## Ag2Fe2Cl7 (space group No. 4)
r2SCAN+U+rVV10 results
cell volume per atom: 23.9 A^3/atom

## KCu2H3Se2O10 (space group No. 12)
r2SCAN+U results
cell volume per atom: 11.4 A^3/atom

## SrIn6Sn2 (space group No. 164)
r²SCAN results
cell volume per atom: 27.7 A^3/atom

## Ti6Co5Cu (space group No. 71)
r²SCAN results
cell volume per atom: 13.5 A^3/atom

## Y3Au4Si2 (space group No. 12)
r²SCAN results
cell volume per atom: 20.9 A^3/atom

## La3Ce2ThP6 (space group No. 12)
r2SCAN+rVV10 results
cell volume per atom: 26.5 A^3/atom

## Ca2La3Ru (space group No. 71)
r²SCAN results
cell volume per atom: 38.1 A^3/atom

## Zr8Co3Zn (space group No. 21)
r²SCAN results
cell volume per atom: 18.8 A^3/atom

## Ti3Ni4P4 (space group Pm)
r²SCAN results
cell volume per atom: 13.1 A^3/atom

## CaIr4Sb12 (space group No. 204)
r²SCAN results
cell volume per atom: 24.4 A^3/atom

## YRhSb (space group No. 189)
r²SCAN results
cell volume per atom: 21.0 A^3/atom

## AgCuF5 (space group P-1)
r²SCAN results
cell volume per atom: 13.2 A^3/atom

## RbOsF6 (space group No. 166)
r²SCAN results
cell volume per atom: 16.4 A^3/atom

## Y3CoSn (space group P21/m)
r²SCAN results
cell volume per atom: 25.8 A^3/atom

## CaNiRhP2 (space group No. 119)
r²SCAN results
cell volume per atom: 14.9 A^3/atom

## C2HO2Cl3 (space group No. 14)
r2SCAN+rVV10 results
cell volume per atom: 17.1 A^3/atom
observed: volume = 17.98 Å³/atom (105 K, diffraction)